[PET-MAD-S 1.6 (machine-learned potential)] CaCd₂P₂ [P3̄m1], +2% isotropic strain within the (0001) plane: cell volume per atom = 23 A^3/atom; vs expt.: unstrained CaCd2P2 (P-3m1): volume = 22.28 Å³/atom (diffraction)
[r2SCAN] BePbPSb [Cc]: average of the 4 shortest interatomic distances from the Pb site = 2.776 Å
[revTPSS] K₂PdTe₂ [Cmc2₁]: theoretical direct gap E_g,dir = 1.284 eV
[PBEsol+DMFT] NaCu₂VS₄ [P4̄2m], uniaxial strain ∥ [110]: +2.4%: maximum PM-phase persistent d-shell moment = 0.063 μB, largest instantaneous d-electron local moment = 1.700 μB
[SOGGA] zinc metavanadate [C2]: theoretical direct gap E_g,dir = 2.556 eV; vs expt.: ZnV2O6 (C2/m): smallest direct gap = 2.6 eV (powder, diffuse reflectance)
[PBEsol+SOC] Rh₅Fe [P4/mmm] (remark: not the ground state): DOS within ~0.2 eV of E_F = 1.287 states/eV per atom, maximum atom-resolved spin moment = 2.416 μB, maximum on-site orbital magnetic moment (absolute value) = 0.060 μB
[LDA] TaWS5 [C2/c]: DOS within ~0.4 eV of E_F = 0.551 states/eV per atom
[optPBE-vdW] SnZn₄S₃Se₂ [Imm2]: theoretical energy band gap = 0.9 eV
[EAM (force field)] Ta5Al [Cmmm] (remark: doubtful: it relaxed to a cell whose proportions differ from the given one's by over 8%): wavenumber of the lowest-lying optical phonon at the Brillouin zone centre (negative if imaginary) = 64.58 cm-1
[optB88-vdW] Mn2Ru4SiGe [P4/mmm]: magnetic moment per atom = 0.8 μ_B/atom
[DD-r2SCANH] CsZnInCl6 [P312]: theoretical direct gap E_g,dir = 7.140 eV
[PET-OMat-S (machine-learned potential)] Y4Sb3Se [Pmm2] (remark: without LO-TO splitting): highest phonon wavenumber at q = 0 (without LO–TO splitting) = 198 cm-1